Simulation summary

orthorhombic Na2BaSiO4 [Pnma, No. 62] by hybrid DFT (HSE06) -> calculated direct gap Eg^dir 5.56 eV
orthorhombic Rb2PdCr2Te4 [Fddd, No. 70] by hybrid DFT (HSE06) -> calculated direct gap Eg^dir 1.71 eV
trigonal Al2WO6 [P-31m, No. 162] by hybrid DFT (HSE06) -> calculated direct gap Eg^dir 4.27 eV
orthorhombic Na4AlNH4 [Imm2, No. 44] by r2SCAN+rVV10 -> calculated direct gap Eg^dir 3.51 eV
cuprite (Cu2O) by DFT (r2SCAN) -> calculated direct gap Eg^dir 0.79 eV; vs experimental value: band gap 2.1 eV (cuprite)
orthorhombic Gd2Mn2O7 [Cmc21, No. 36] by r2SCAN+U -> calculated direct gap Eg^dir 0.70 eV
rhombohedral Sr3Ni2O6 [R-3c, No. 167] by DFT (r2SCAN) -> calculated direct gap Eg^dir 1.23 eV
Li10MnVO7 [P3m1] by r2SCAN+U -> calculated direct gap Eg^dir 2.53 eV
orthorhombic Ca3FeO4 [Pmmm, No. 47] by hybrid DFT (HSE06) -> calculated direct gap Eg^dir 2.38 eV
lammerite (Cu3(AsO4)2) [P21/c] by PBE0 -> calculated direct gap Eg^dir 4.65 eV, density 5.18 g/cc, decomposition energy ΔEd (compound minus competing phases) 6 meV atom⁻¹; vs experimental value: density 5.18 g/cm³ (lammerite)
monoclinic PdGa2Se4 [P21/c, No. 14] by r2SCAN+rVV10 -> calculated direct gap Eg^dir 1.57 eV
Zn3HfS5 [Pmma] by r2SCAN+rVV10 -> calculated direct gap Eg^dir 1.42 eV
triclinic Tl2Sb2TeSe2S [P-1, No. 2] by vdW-DF-cx -> calculated direct gap Eg^dir 0.37 eV
NiAs-type MgTe [P63/mmc, No. 194] by hybrid DFT (HSE06) -> calculated direct gap Eg^dir 2.82 eV, calculated fundamental gap including spin–orbit effects 1.25 eV; vs experimental value: MgTe (phase not stated): band gap 3.5 eV (approximate); MgTe (zincblende, F-43m): band gap 3.4 eV (direct, low temperature)
rhombohedral Ge2SeS [R3m, No. 160] by hybrid DFT (HSE06) -> calculated direct gap Eg^dir 0.68 eV, calculated fundamental gap including spin–orbit effects 0.67 eV; vs experimental value: Ge2SeS (alloy, Pnma): smallest direct gap 1.38 eV (polarised absorption and photoreflectance), band gap 1.28 eV (optical absorption)
Lu2Zr2O7 [Amm2] by DFT (r2SCAN) -> calculated direct gap Eg^dir 3.74 eV
chalcopyrite LiInTe2 by hybrid DFT (HSE06) -> calculated direct gap Eg^dir 2.29 eV, density 4.72 g/cc, decomposition energy ΔEd (compound minus competing phases) -44 meV atom⁻¹; vs experimental value: band gap 1.46 eV (chalcopyrite), density 4.87 g/cm³ (tetragonal)
triclinic Cu2VO5 [P-1, No. 2] by hybrid DFT (HSE06) -> calculated direct gap Eg^dir 2.15 eV, density 4.31 g/cc
triclinic BaAlO4 [P1, No. 1] by DFT (r2SCAN) -> calculated direct gap Eg^dir 0.29 eV
tetragonal PdTiO4 [I41md, No. 109], no spin by DFT (r2SCAN) -> calculated direct gap Eg^dir 0.87 eV
triclinic SrCrTiO6 [P-1, No. 2] by DFT (r2SCAN) -> calculated direct gap Eg^dir 2.24 eV
monoclinic Co2O3 [C2/m, No. 12] by hybrid DFT (HSE06) -> calculated direct gap Eg^dir 2.76 eV
monoclinic SeO2 [P21/m, No. 11], no spin by r2SCAN+rVV10 -> calculated direct gap Eg^dir 4.04 eV
orthorhombic YGa3N4 [Cmc21, No. 36] by DFT (r2SCAN) -> calculated direct gap Eg^dir 2.54 eV
orthorhombic Zn2FeScO5 [Pbam, No. 55] by r2SCAN+U -> calculated direct gap Eg^dir 2.47 eV
triclinic AgGa4P3Se2 [P1, No. 1] by r2SCAN+rVV10 -> calculated direct gap Eg^dir 1.23 eV
orthorhombic YInN2 [Cmcm, No. 63] by DFT (r2SCAN) -> calculated direct gap Eg^dir 1.56 eV
monoclinic Be3Zn3P4 [Pm, No. 6] by hybrid DFT (HSE06) -> calculated direct gap Eg^dir 1.95 eV
monoclinic La2I2Br [C2/m, No. 12] by hybrid DFT (HSE06) -> calculated direct gap Eg^dir 0.84 eV, calculated fundamental gap including spin–orbit effects 0.63 eV
Hf2N2Te [Cmc21] by hybrid DFT (HSE06) -> calculated direct gap Eg^dir 2.50 eV, density 7.71 g/cc, decomposition energy ΔEd (compound minus competing phases) 205 meV atom⁻¹
monoclinic InBS3 [Cm, No. 8] by r2SCAN+rVV10 -> calculated direct gap Eg^dir 2.38 eV
monoclinic Sr2Al2O5 [P21/c, No. 14] by DFT (r2SCAN) -> calculated direct gap Eg^dir 4.90 eV